Compound; Space group; System; Functional; Remark; Result; expt.
ordered Bi₂Se₂.₅Te₀.₅; #12; -; PBE+D3; -; mean atomic volume 30.0 Å3/atom; -
HfZrCN; R3m; -; PBEsol; -; heat of formation -1.52 eV per atom; -
AlO₃Sc (112̄0) surface; #161; 7.7 Å thick film; PBE; -; CBM depth below vacuum 2.88 eV; -
ordered AlAs₀.₂₅P₀.₂₅Sb₀.₅; #8; -; MACE-MPA-0 (machine-learned potential); -; "G_H 30.25 GPa; Young's modulus (Voigt–Reuss–Hill average) 78.64 GPa; largest normal-mode wavenumber at the simulation cell's Brillouin-zone center 377.8 cm⁻¹; formation energy referenced to the Cm phases of Al₂AsSb and Al₂PSb 2.173 meV/atom"; -
L11 AgPt (101̄0) surface; #166; 6.5 Å thick film; PBE; -; near-Fermi-level density of states (DOS, window half-width ≈ 0.2 eV) 0.617 states/eV per atom; -
ordered MgSe₀.₄Te₀.₆; #12; -; r²SCAN; -; "unit-cell parameter a 7.051 angstrom; lattice parameter b 4.071 angstrom; lattice parameter c 16.79 angstrom"; -
CHf₂N; #166; neutral nitrogen monovacancy, 28-atom supercell, referenced to the pure elements; PET-OMat-S (machine-learned potential); -; E_form 3.45 eV; -
corundum-type In2O3; R-3c; (0001) surface, 9.8 Å film; PBE; -; ionisation energy 6.38 eV; In2O3 (Ia-3): ionisation energy = 8.15 eV
hexagonal GaTe; #194; sheet, 3-layer-thick film; r²SCAN+D3(BJ); -; ionisation energy 4.96 eV; GaTe (C2/m): ionisation energy = 4.95 eV
Si₂WZr; -; (010) film, film thickness ~10 Å, plane indexed on the ordered lattice, Ta replacing the outermost Zr atoms; PBE; -; work function φ 4.08 eV; -
Hg₇Se₂Te₅; #8; -; Stillinger-Weber (force field); -; mean atomic volume 32.0 Å3/atom; -
Cl₆Cs₂Sn; #225; -; rSCAN; -; theoretical min. direct gap 3.039 eV; optical gap = 4.89 eV (powder, diffuse reflectance)
Ag₂CoCu; #8; neutral copper monovacancy (next to 5 Ag, 2 Co and 5 Cu), simulation box of 24 atoms; vdW-DF; -; "near-Fermi-level density of states (DOS, window half-width ≈ 0.4 eV) 0.927 states/eV per atom; spin polarization near the Fermi level -67.15 %; cell spin magnetic moment 9.847 μ_B; largest local spin magnetic moment μ_spin 1.672 μ_B"; -
Fe4Co; I4/mmm; (001) surface, 21.4 Å film; LDA (VWN); -; "near-Fermi-level density of states (DOS, window half-width ≈ 0.2 eV) 0.953 states/eV per atom; spin polarization near the Fermi level -28.30 %; largest local spin magnetic moment μ_spin 2.872 μ_B"; -
Al₂Ti; #63; -; PBE; -; near-Fermi-level density of states (DOS, window half-width ≈ 0.2 eV) 0.710 states/eV per atom; -
B₄ThW; #65; thorium-site lanthanum, on 1 of 4 sublattice sites; r²SCAN+SOC; doubtful: it includes the strain energy of another functional's geometry; substitution energy E_sub 0.43 eV; -
ordered GaP₀.₂As₀.₈ (112̄0) surface; #160; 7.9 Å thick film; PBEsol; -; ionisation energy 5.03 eV; -
Cd₂HgSe₃; #156; -; PBE; -; heat of formation -0.48 eV per atom; -
BaO₈P₂Sr₂; #166; neutral phosphorus monovacancy, simulation box of 26 atoms; PBE; -; "mean outward relaxation of the nearest neighbours around the defect -0.339 angstrom; maximum change in position of a host atom 1.760 angstrom"; -
ordered ZnSn₀.₅Ge₀.₅O₃; #146; neutral tin monovacancy, simulation box of 40 atoms; PBE; -; "cell spin magnetic moment 4 μ_B; largest local spin magnetic moment μ_spin 0.335 μ_B"; -
HgSeSnTe; #6; -1.6% (100) epitaxial strain, {100} in tetragonal indexing; rVV10; -; "unit-cell parameter a 4.429 angstrom; lattice parameter b 4.261 angstrom; lattice parameter c 12.33 angstrom"; -
ordered MoS₀.₅Se₁.₅; #156; selenium-site iodine (site 1 of 3), on 1 of 12 sublattice sites; r²SCAN+D3(BJ); -; "unit-cell parameter a 3.277 angstrom; lattice parameter c 12.96 angstrom; average distance from the impurity site to the 3 nearest atoms 2.771 angstrom; volume change per atom 1.652 %"; -
ordered Mg₀.₄Cd₀.₂Zn₀.₄O; #8; -; r²SCAN; -; "unit-cell parameter a 10.92 angstrom; lattice parameter b 3.288 angstrom; lattice parameter c 8.108 angstrom; lattice angle β of the conventional cell 119.9 °"; -
As₄Ca₃In₂ (0 0 1) surface; #58; 4.3 Å thick film; PBEsol; -; CBM depth below vacuum 3.50 eV; -